Calculations on cubic Nb$_6$NiAl in Pm$\bar{3}$ with PBEsol with the coupling to phonons yield a γ of 113.75 mJ/(mol K²).
Calculations on rhombohedral ZnNi$_3$O$_2$(SeO$_3$)$_2$ in R$\bar{3}$m (temperature: 300) with Boltzmann equation in r2SCAN+U yield a mean phonon Γ/ω (r2SCAN+U, 300 K) of 1.9 % and a proportion of κ$_{lat}$ due to intermode phonon tunnelling at 300 K (Boltzmann transport, r²SCAN+U) of 3.96 %.
With DFT-r2SCAN, we obtain for rutile iron dioxide a cell volume per atom of 9.8 Å3/atom. When FeO2 (P1) is measured, the volume is 14.21 Å³/atom (diffraction).
Calculations on trigonal ZrTeSe in P3m1 with r2SCAN+D4 yield a daylight transmittance at a film thickness of 10 nm of 52 %, a bandwidth of hyperbolic dispersion of 0.00 eV, a chroma C* of 26, a CIE L* of 69, an a* (redness/greenness) of 7 and a b* (yellowness/blueness) of 25.
Calculations on monoclinic Li$_2$AgAuS$_2$ in C2/m with r2SCANh yield a calculated smallest valence-to-conduction band separation at the same k-point of 2.56 eV, a calculated fundamental gap including spin–orbit effects of 2.22 eV, a crystal density of 5.44 g/cm3 and an E$_{hull}$ (compound itself excluded from the hull) of 71 meV atom⁻¹.
With r2SCAN, quasi-harmonic to first order, we obtain for cubic NiS (nickel sulphide) in Fm$\bar{3}$m an average linear CTE at 300 K (r2SCAN) of 12.9 ppm/°C, a mean linear CTE (300–1000 K, r2SCAN) of 13.4 ppm/°C, an average Grüneisen parameter at 300 K (r2SCAN) of 1.51 and an isochoric temperature derivative of pressure at 300 K from r2SCAN of 4.12 MPa/K. When NiS (R3m) is measured, the linear thermal expansion coefficient is 14.5 10⁻⁶/K (295 K).
With DFT-r2SCAN, we obtain for hexagonal HfTe in P$\bar{6}$m2 a crystal density of 10.80 g/cm3, an E$_{hull}$ (compound itself excluded from the hull) of 42 meV atom⁻¹ and a density of states at the Fermi level of 0.09 per eV per atom.
With GW (G0W0 from r2SCAN), we obtain for monoclinic CsCuZnTiSe$_4$ in Pc (start: r²SCAN) a calculated band gap E$_g$ of 2.84 eV.
With AMSET without the carriers' screening of phonons (r2SCAN's bands fitted to HSE06's, with spin-orbit coupling), we obtain for tetragonal LuSc$_5$Au$_6$Sb$_8$ in I$\bar{4}$ (temperature: 600, bands: hse06, carriers: electrons, doping: 19) a Seebeck coefficient calculated with AMSET at 600 K and an electron concentration of 10¹⁹ cm⁻³ of -318 uV/K, a (S²σ)_max (n-type, T = 600 K, AMSET) of 36.2 μW/(cm K²), a peak n-type thermoelectric power factor S²σ at 600 K along the most favorable axis, from AMSET of 38.3 μW/(cm K²), a thermoelectric power factor (PF) anisotropy ratio, best/worst axis, with electron doping optimised for the best axis (AMSET, T = 600 K) of 1.2 and a zT_max (n-type, 600 K, assumed κ$_{lat}$) of 1.09.
Calculations on Cs2CuCdInS4 in Cc with DFT-r2SCAN yield a shear modulus of 14 GPa and an elastic modulus of 35 GPa.
With DFT-r2SCAN, we obtain for monoclinic MgZn$_4$O$_5$ in P2$_1$ a crystal density of 5.14 g/cm3, an E$_{hull}$ (compound itself excluded from the hull) of 20 meV atom⁻¹ and an E$_{coh}$ of 4.06 eV atom⁻¹.
Calculations on the rhombohedral AgGe$_2$SbTe$_4$(01$\bar{1}$5) surface in R$\bar{3}$m with DFT-r2SCAN yield a surface energy per unit area of 0.23 J/m².
Calculations on rhombohedral ThVN$_3$ in R3c (temperature: 300) with DFT-HSE06 yield a lattice part of the thermal conductivity parallel to c at 300 K (Boltzmann transport theory, HSE06 hybrid DFT) of 4.54 W/mK.
With DFT-HSE06, we obtain for rhombohedral ZnBeSe$_2$ in R3m (remark: with a line 87% as strong at 77 cm⁻¹) a HSE06 main Raman peak position in the region above 50 cm⁻¹ of 207 cm⁻¹.
With Boltzmann equation in PET-MAD, on a structure that the potential relaxed and DFT didn't, we obtain for Be4SiAs2Se3 in I-4m2 (temperature: 300) a Tr(κ$_L$)/3 at 300 K (BTE, ML interatomic potential) of 73.08 W/mK, a κ$_{ph}$ at 300 K along the most thermally conductive direction, from the BTE using a machine learning potential (MLP) of 84.00 W/mK, a lowest directional lattice thermal conductivity at 300 K from the Boltzmann transport equation with a machine-learning interatomic potential of 51.24 W/mK, a lattice thermal conductivity anisotropy ratio κ$_{max}$/κ$_{min}$ at 300 K (BTE, machine-learned potential) of 1.64, a mean phonon thermal conductivity κ$_{ph}$ at 300 K for isotopically pure material (Boltzmann transport, machine-learned force field) of 110.99 W/mK and an average phonon broadening relative to mode frequency at 300 K from the BTE with a machine-learning force field of 0.24 %.
Calculations on NbPtGa in F-43m with QSGW with the vertex yield a QP energy gap at the vertex-corrected QSGW level of 0.61 eV and a vertex-corrected QSGW direct band gap of 0.61 eV.